| Formula | Space group | System | Functional | Remark | Result | experiment |
|---|---|---|---|---|---|---|
| Rb3Bi | P63/mmc | (0001) surface, 11.6 Å film | GGA-PBE | - | surface energy 0.15 J/m2 | - |
| hcp Pd (0001) surface | P6₃/mmc | 6.8 Å thick film | optB86b-vdW | - | surface energy 1.67 J/m2 | Pd (fcc, Fm-3m): mean surface energy 2.1 J/m² |
| ordered In₀.₂₅Ga₀.₇₅Se₀.₅S₀.₅ | Pm | isolated sheet, 2 layers thick | GGA-PBE | - | electron affinity 3.95 eV | - |
| VCr2AlO6 | R3 | - | HSEsol | not the ground state | net moment 0.80 μB/atom | - |
| Sn2GeSiO8 | P2/m | - | GW (G0W0@PBE) | - | calculated band gap 3.35 eV | - |
| In5GaSe4S2 | Cm | sheet, 1 layer | r2SCAN+D3(BJ) | - | electron affinity 4.31 eV | - |
| CsRbPtI₆ | F4̄3m | - | PET-MAD-S 1.6 (machine-learned potential) | - | energy of formation -1.11 eV/atom | - |
| chalcopyrite MgSnP₂ (110) surface | - | 4.2 Å thick film | revTPSS | - | ionization energy 5.75 eV | - |
| Mg₂CdPbF₈ | I4/mmm | - | PET-MAD-S 1.6 (machine-learned potential) | doubtful: the cell and its end members may not have kept one structure | energy of mixing from MgCdF4 and MgPbF4 in the P4/mmm structure 18.72 meV/atom | - |
| ZrAsBr | P3m1 | - | PBE+D3(BJ) | - | energy of formation -1.00 eV/atom | - |
| MnP-type NiGe (100) surface | - | 10.6 Å thick film | GGA-PBE | - | density of states within about 0.2 eV of the Fermi level 0.447 states/eV per atom | - |
| ordered W₀.₅Mo₀.₅ (010) surface | Cmmm | 6.7 Å thick film | RPBE | - | density of states within about 0.2 eV of the Fermi level 0.855 states/eV per atom | - |
| Si (110) surface | - | slab thickness 3.8 Å, H-passivated | GGA-PBEsol | - | ionization energy 5.08 eV | - |
| α-Ta | - | - | GGA-PBE | - | volume 18.3 Å³/atom | volume 18.06 Å³/atom (diffraction) |
| LiP5 | Pna21 | (100) surface, 15.7 Å film | HSE06@PBE | - | calculated smallest direct gap 1.551 eV | - |
| delta′-NbN | - | niobium-site bismuth, 1-in-18 replacement | PET-OMat-S (machine-learned potential) | - | substitution energy 5.80 eV | - |
| BN | Fmm2 | neutral boron monovacancy, 24-atom host supercell | LDA | doubtful: the moment doesn't fit the electron count, so bands are partly filled on this k-mesh | net spin moment of the cell 2.5 μB; largest spin moment on one atom 0.311 μB | - |
| K2HgO2 | I4/mmm | Al substituting for Hg, 1 in 5 | PBE+D3(BJ) | - | net spin moment of the cell 1 μB; largest spin moment on one atom 0.402 μB | - |
| Bi2SSe2 | R-3m | sheet, 1 layer | r2SCAN+rVV10 | - | electron affinity 5.02 eV | - |
| Si₃CGe₂ | Imm2 | - | GGA-PBE | - | lattice constant a 3.640 Å; lattice constant b 11.03 Å; lattice constant c 5.208 Å; density 3.837 g/cm³; mean distance to the nearest neighbour 2.095 Å; shortest distance between two atoms 1.916 Å | - |
| ordered SnS₁.₇₅Te₀.₂₅ | R3m | tin-site indium (next to 6 S), 1-in-8 replacement | GGA-PBEsol | doubtful | net spin moment of the cell 0.002 μB; largest spin moment on one atom 0.000 μB | - |
| cubic RbMgF₃ | - | rubidium-site strontium, doped with 25% strontium | GGA-PBEsol | - | calculated widest gap near the Fermi level 6.482 eV; calculated gap between filled and empty levels 0.000 eV | - |
| FePtGa₂ | P4/mmm | - | PW91 | doubtful | density of states within about 0.2 eV of the Fermi level 0.316 states/eV per atom | - |
| HfTi₂N₃ (101̄0) surface | P3̄m1 | 8.0 Å thick film | GGA-PBE | - | density of states within about 0.2 eV of the Fermi level 0.514 states/eV per atom | - |
| TiCrS4 | P2/m | - | HSEsol | - | largest spin moment on one atom 2.837 μB | - |
| ordered InSe₀.₅S₀.₅ | R3m | - | r2SCAN+D3(BJ) | doubtful: it includes the strain energy of another functional's geometry | energy of formation -0.70 eV/atom | - |
| TiAlN2 | P3m1 | (11-20) surface, 9.5 Å film | GGA-PBEsol | - | mean distance to the nearest neighbour 1.878 Å; distance between the film's outermost nuclei 7.980 Å; shortest distance between two atoms 1.808 Å | - |
| ordered Mg₀.₇₅Zn₀.₂₅O (110) surface | P4/mmm | 8.5 Å thick film | GGA-PBE | - | electron affinity 1.94 eV | - |
| Be₄NiSi | F4̄3m | - | GGA-PBE | doubtful | density of states within about 0.4 eV of the Fermi level 0.248 states/eV per atom | - |
| Be₄PdZn | F4̄3m | zinc-site aluminum, 1-in-4 replacement | GGA-PBE | - | density of states within about 0.4 eV of the Fermi level 0.145 states/eV per atom | - |
| ordered Sr₃Mg₀.₅Cd₀.₅IrO₆ | R32 | - | LDA | - | density 7.096 g/cm³; mean distance to the nearest neighbour 2.141 Å; lattice constant a 9.438 Å; lattice constant c 11.28 Å; mean distance from Cd to its 6 nearest neighbours 2.291 Å; mean distance from Mg to its 6 nearest neighbours 2.153 Å | - |
| Rb₄HCl₃ (110) surface | P4/mmm | 16.1 Å thick film | PBE+D3(BJ) | doubtful: it includes the strain energy of another functional's geometry | surface energy 0.18 J/m2 | - |